Calculated properties

Within r2SCAN meta-GGA, trigonal MgFe₂Ni₃Sb₃ (magnesium iron nickel antimonide) [P3m1, #156] is found to have a shear elastic modulus of 50 GPa and an E-modulus of 131 GPa. tetragonal intermetallic FeCo [P4/mmm, #123] was studied in OFR2, where its formation enthalpy equals 0.1 eV per atom. Within r2SCAN meta-GGA, orthorhombic Mn₁₃Pd₇Si (manganese palladium silicide) [Imm2, #44] (remark: the magnetic order is undecided) is found to have a net magnetization of 0.2 Bohr magnetons per atom. Mn3O2(OH)2 [I213] was studied in r2SCAN+U, where its bulk elastic modulus equals 66 GPa. rhombohedral ScMoO₃ (scandium molybdenum oxide) [R3c, #161] was studied in r2SCAN+U, where its largest altermagnetic band splitting equals 0.20 eV, its avg. altermagnetic splitting ΔE_avg equals 0.037 eV and its altermagnetic (AM) stabilisation energy ΔE = min(E_non-AM) − min(E_AM) equals 10.7 meV per magnetic atom. HfMo3O6 [P-1] was studied in r2SCAN meta-GGA, where its volume per atom equals 12 Å³/atom. Within r2SCAN, quasi-harmonic to first order, rhombohedral NaTi₃N₄ (sodium titanium nitride) [R3̄m, #166] is found to have a direction-averaged linear expansion coefficient α_L(300 K) computed with the r2SCAN functional of 11.9 10⁻⁶/K, an average linear thermal expansion coefficient from 300 to 1000 K calculated with r2SCAN of 13.7 10⁻⁶/K, a thermodynamic Gruneisen parameter γ_th at T = 300 K from the r2SCAN meta-GGA of 2.05, an α_V B_T (300 K, r²SCAN) of 6.28 MPa/K, a coefficient of thermal expansion α_a in the a direction at 300 K calculated with r2SCAN of 12.1 10⁻⁶/K and a r2SCAN b-axis CTE at 300 K of 12.1 10⁻⁶/K. Within r2SCAN+rVV10, monoclinic Ti₂AuZnSb₃ (titanium gold zinc antimonide) [Cm, #8] is found to have a density of 8.52 g cm⁻³, an energy relative to competing phases of 51 meV per atom, a cohesive energy of 3.76 eV per atom and a D(E_F) of 0.23 per eV per atom. Within r2SCAN+rVV10, ZnAlPO [P1] is found to have a density of 3.79 g cm⁻³, an energy relative to competing phases of 98 meV per atom and a cohesive energy of 4.49 eV per atom. Within r2SCAN+rVV10, hexagonal Ti₃PtP₂ (titanium platinum phosphide) [P6̄m2, #187] is found to have a volume per atom of 16 Å³/atom. Within r2SCAN meta-GGA, cubic intermetallic MgAu₂Al [Fm3̄m, #225] is found to have a density of 11.10 g cm⁻³, a cohesive energy of 3.52 eV per atom and a D(E_F) of 0.25 per eV per atom. hexagonal LaCr₃As₃ (lanthanum chromium arsenide) [P6₃/mmc, #194] was studied in r2SCAN+rVV10 (remark: the magnetic order is undecided), where its net magnetization equals 0.4 Bohr magnetons per atom. Measurements on Fe3O4 (Fd-3m) find a volume of 10.57 Å³/atom (293 K, diffraction). Within r2SCAN+U, orthorhombic triiron tetraoxide (Fe₃O₄) [Imma, #74] is found to have a volume per atom of 11 Å³/atom. a (101̄)-oriented monoclinic LiInAlSi₂N₅ surface [P2₁, #4] was studied in r2SCAN meta-GGA, where its ionization potential equals 4.4 eV. triclinic Ag₂Zn₂SiO₅ [P1, #1] was studied in r2SCAN meta-GGA, where its volume per atom equals 13 Å³/atom. Within LAK, hexagonal LiCaP (lithium calcium phosphide) [P6₃/mmc, #194] is found to have a formation enthalpy of -1.1 eV per atom.